First-principles data

* Al₆Cu₂Ru (I4/mmm), under 1.5 GPa: MACE-MPA-0 (machine-learned potential) V/N 16 Å³ per atom
* silicon carbide (SiC) (P6₃mc): GFN1-xTB (tight binding) V/N 11 Å³ per atom [measured: SiC (R3m): volume 10.36 Å³/atom (diffraction)]